| formula | space group | functional | result | experimental value |
|---|---|---|---|---|
| Ba1 Ge1 N2 | #122 | r2SCAN | calculated least direct gap 3.24 eV | - |
| F6 Hg1 Te1 | #146 | HSE06 | calculated least direct gap 4.44 eV | - |
| B1 Ba1 Ca1 F1 O3 | #189 | HSE06 | calculated least direct gap 4.71 eV | - |
| K2Ti2O5·2H2O | #12 | HSE06 | calculated least direct gap 5.13 eV | - |
| Ag1 O4 Pd1 Rb3 | #63 | HSE06 | calculated least direct gap 2.40 eV | - |
| C1 N2 Zn1 | #160 | HSE06 | calculated least direct gap 4.62 eV | - |
| Ga1 N2 P1 | #7 | HSE06 | calculated least direct gap 3.83 eV; density 4.26 g/cm³ | - |
| Br2 K4 O1 | #139 | HSE06 | calculated least direct gap 2.20 eV | - |
| K2Ti4O9 | C2/m | HSE06 | calculated least direct gap 4.88 eV | band gap 3.54 eV (optical absorption edge) |
| Cd2 Ge1 O4 | #139 | HSE06 | calculated least direct gap 3.09 eV; density 7.51 g/cm³; energy above competing phases 252 meV/atom | Cd2 Ge1 O4 (olivine, Pnma): density 6.4 g/cm³ (direct density measurement) |
| Co1 F4 Ni1 | #65 | r2SCAN+U | calculated least direct gap 3.87 eV | - |
| K1 Pd1 Rb1 Te2 | #59 | HSE06 | calculated least direct gap 1.99 eV | - |
| Br1 F6 I2 Ta1 | #1 | HSE06 | calculated least direct gap 2.70 eV | - |
| B1 K3 O13 Sb4 | #2 | HSE06 | calculated least direct gap 4.07 eV | - |
| Ba1 Mg1 S4 Sn1 | #82 | vdW-DF-cx | calculated least direct gap 2.54 eV | - |
| F8 Hg2 Li1 Ta1 | #2 | HSE06 | calculated least direct gap 4.82 eV; calculated band gap with spin-orbit coupling 4.68 eV; density 5.42 g/cm³; energy above competing phases 13 meV/atom | - |